Calculated properties

compound  symmetry  system  experiment  functional  remark  work function [eV]
Pd-Mg compound PdMg<sub>3</sub>  Pm-3m  (111) surface plane, 4.8-Å-thick slab  -  DFT (PBEsol)  -  3.9
hexagonal graphite (carbon)  -  ultrathin sheet, 2 monolayers  C (graphene, P63/mmc): work function 4.6 eV (monolayer)  DFT-LDA  -  4.5
Ba<sub>2</sub>IrO<sub>4</sub> (barium iridium oxide)  -  (001) surface slab, approximately 13 Å thick, indexed in the ordered unit cell, with Pb on the outermost Ba sites  -  DFT (r2SCAN)  -  4.0
Au-In compound AuIn<sub>4</sub>  C2/m  (100) surface plane, 9.2-Å-thick slab  -  r²SCAN+rVV10  -  4.1
ScSb  -  (001) film, about 12 Å thick, with Y for the outermost Sc  -  DFT (PBE)  -  4.1
indium monotelluride (InTe)  I4/mcm  (101) surface plane, 10.8-Å-thick slab  -  WC  -  4.1
hexagonal tantalum disilicide  -  (0001) surface plane, 8.7-Å-thick slab  TaSi2 (P6222): work function 4.71 eV (298 K)  vdW-DF-cx  -  4.3
fcc calcium  -  (110) surface plane, 9.8-Å-thick slab  Ca (Fm-3m): work function 2.9 eV (photoelectric, photocathode table)  DFT (PBEsol)  -  2.5
Ni<sub>2</sub>GeSi  Pmc2<sub>1</sub>  (010) surface plane, 5.7-Å-thick slab  -  DFT (PBE)  -  4.4
cubic niobium monocarbide  -  (001) surface plane, 6.7-Å-thick slab  NbC (Fm-3m): work function 3.8 eV  DFT (PBE)  -  3.5
cementite (Fe3C)  Pnma  (100) surface, 10.0 Å film  -  DFT (PBE)  -  4.1
Mg-Li-Au compound Mg<sub>3</sub>Li<sub>2</sub>Au  P-3m1  (10-10) surface plane, 16.1-Å-thick slab  -  DFT (PBE)  -  2.7
Ta<sub>2</sub>W<sub>2</sub>CN<sub>3</sub>  P3m1  (11-20) surface plane, 7.3-Å-thick slab  -  DFT (PBEsol)  -  4.6
collapsed tetragonal Ca122  I4/mmm  (101) surface plane, 11.0-Å-thick slab  CaFe2As2 (122-type iron arsenide, I4/mmm): work function 2.7 eV ((001) face, photoemission spectroscopy)  DFT (PBEsol)  doubtful  4.6
Nb<sub>2</sub>AsP  Imm2  (010) surface plane, 6.8-Å-thick slab  -  optB88-vdW  -  4.9
TiMo<sub>3</sub>N<sub>2</sub> (titanium molybdenum nitride)  Imm2  (100) surface plane, 6.4-Å-thick slab  -  DFT (PBE)  -  3.9